Simulation summary

DFT (r2SCAN) run on GaAl2BAs4 [Cm, No. 8], +1.6% [100] uniaxial strain finished: largest As–ligand distance in the first coordination shell = 2.508 angstrom, average transverse strain = -0.374 %
PBE0@PBE run on wurtzite ZnSe [P63mc] finished: calculated direct band gap = 2.866 eV; vs experimental value: band gap 2.8 eV (wurtzite)
DFT (r2SCAN) run on ordered Zr0.5Ti0.5H [Pmmm, No. 47], +2% [010] uniaxial strain finished: density of states N(E) averaged over approximately E_F ± 0.2 eV = 0.476 states/eV per atom, mean Fermi velocity ⟨v_F⟩ = 3.264 10⁵ m/s
DFT (PBEsol) run on ErNi2Si2 [I4/mmm, No. 139], +3% (100) biaxial strain (remark: doubtful: the cells may be in different spin or electronic states, so their differences needn't come from the stated change) finished: net magnetization = 0.52 Bohr magnetons per atom
HSE06@PBE run on ordered CdS0.1Se0.9 [Cm, No. 8], under +1.5% shear between [010] and [100] finished: calculated direct band gap = 1.397 eV
PBE+U run on Rb2MnFeF6 [P4/mmm] finished: length of lattice vector a = 4.300 angstrom, lattice parameter c = 8.453 angstrom
DFT (PBE) run on Ba2ZrNbO6 [P4/mmm, No. 123], initially P4mm finished: crystallographic density D_x = 6.329 g/cc, average nearest-neighbour interatomic distance = 2.243 angstrom, length of lattice vector a = 4.172 angstrom, lattice parameter c = 8.362 angstrom, shortest Nb–X distance (X any atom) = 2.041 angstrom
DFT (PBEsol) run on MgTe3 [P-42_1m, No. 113], (001) biaxial strain, ε_∥ = -3%, ε_⊥ = 0 finished: strain energy = 20.83 meV/atom, average in-plane stress (tensile positive) = -3.619 GPa
revPBE run on BaSrTi2O6 (BST 50/50) [P4/mmm, No. 123], +1.5% [001] uniaxial strain finished: calculated direct band gap = 2.007 eV; vs experimental value: BaSrTi2O6 (alloy, Pm-3m): smallest direct gap 3.96 eV (film, optical transmittance)
HSE03 run on ZrVS4 [P-6m2, No. 187], (0001) biaxial strain, ε_∥ = +1%, ε_⊥ = 0 finished: largest atomic spin magnetic moment = 1.219 μB
RPBE run on LiNiOS [R3m], at 8 GPa finished: volume per atom = 10.9 Å³ per atom
HSE06@PBE run on CdMgGa4O8 [F-43m, No. 216] finished: calculated direct band gap = 3.883 eV
PBE+D3(BJ) run on rock-salt tin monoarsenide [Fm-3m, No. 225], at a pressure of 3 GPa finished: density of states N(E) averaged over approximately E_F ± 0.2 eV = 0.300 states/eV per atom, mean Fermi velocity ⟨v_F⟩ = 15.41 10⁵ m/s
DFT (r2SCAN) run on W2Se3Te, sheet (remark: doubtful) finished: electron affinity (EA) = 3.45 eV
DFT (PBEsol) run on HgCd2Zn2S5 [R3m], +2% biaxial strain in the (0001) plane finished: volume per atom = 23.5 Å³ per atom
DFT (PBEsol) run on Li2TaNbO6 [R-3], -0.8% biaxial strain in the (0001) plane finished: length of lattice vector a = 5.120 angstrom, lattice parameter c = 13.80 angstrom, crystallographic density D_x = 6.099 g/cc, average nearest-neighbour interatomic distance = 1.969 angstrom, smallest first-neighbour distance of lithium = 1.966 angstrom, largest Li–ligand distance in the first coordination shell = 1.966 angstrom
HSE06@PBE run on BeZnS2 [P3m1, No. 156], (0001) biaxial strain, ε_∥ = +3%, ε_⊥ = 0 finished: calculated direct band gap = 4.093 eV
GFN1-xTB (tight binding) run on ordered Ge0.75Si0.25 [P-6m2, No. 187], +1% [0001] uniaxial strain finished: volume per atom = 23.8 Å³ per atom
DFT (PBE) run on Ni5Au8Ag2 [Pnnm, No. 58] finished: volume per atom = 15.5 Å³ per atom
DFT (PBEsol) run on tellurium-I finished: length of lattice vector a = 4.297 angstrom, lattice parameter c = 5.951 angstrom, crystallographic density D_x = 6.680 g/cc, average nearest-neighbour interatomic distance = 2.903 angstrom, smallest first-neighbour distance of tellurium = 2.903 angstrom, largest Te–ligand distance in the first coordination shell = 2.903 angstrom; vs experimental value: a = 4.45, c = 5.95 Å (hexagonal, helical chains, 295 K), density 6.24 g/cm³ (hexagonal (trigonal symmetry), 298 K)
DFT (PBEsol) run on Zr2Ta3NbN6 [P-6m2] finished: volume per atom = 10.8 Å³ per atom
DFT (PBE) run on chalcopyrite silver aluminum ditelluride, +1.5% (001) biaxial strain finished: calculated direct band gap = 0.992 eV; vs experimental value: unstrained AgAlTe2 (chalcopyrite, I-42d): band gap 2.35 eV
DFT (PBEsol) run on antipolar orthorhombic hafnium(IV) oxide finished: energy relative to the P21/c phase = 8.97 meV/atom
PBE0@PBE run on YAl5N6 [P-3m1], on the lattice of YGa5N6 finished: calculated E_g = 2.48 eV
DFT (PBEsol) run on BiSc5Se2Te7, free-standing 2D crystal (remark: doubtful) finished: E_vac − E_VBM = 5.48 eV
PBE+D3(BJ) run on ordered Cd0.875Zn0.125Te [P3m1, No. 156] (remark: doubtful: it includes the strain energy of another functional's geometry) finished: ΔE_f = -0.46 eV atom⁻¹
rev-vdW-DF2 run on CdSn2GeO4 [Cm, No. 8] finished: average electron effective mass = 0.90 m_0
DFT (PBEsol) run on TiNbCN [P4/mmm, No. 123] finished: bulk modulus B = 307 GPa
LAK run on Ga2ScB3As6 [P3m1, No. 156] (remark: doubtful) finished: density of states N(E) averaged over approximately E_F ± 0.4 eV = 0.147 states/eV per atom
PET-OMAD-S (machine-learned potential) run on Al2In2BiAs2Sb [Pmm2, No. 25] (remark: without LO-TO splitting) finished: maximum zone-center phonon frequency (no LO-TO splitting) = 315 1/cm
PET-OMAD-S (machine-learned potential) run on cubic CsSnBr3 [Pm-3m], -1% biaxial strain in the (110) plane finished: volume per atom = 37.7 Å³ per atom
DFT (r2SCAN) run on KNaNiF4 [Fmm2], -1% biaxial strain in the (001) plane (remark: doubtful) finished: calculated E_g = 3.45 eV